We ran GGA-PBEsol on ScPd₂Ga (P6₃/mmc) and found that its mean atomic volume is 17 Å3/atom. In the lab, ScPd2Ga (Fm-3m) shows a volume of 15.97 Å³/atom (diffraction).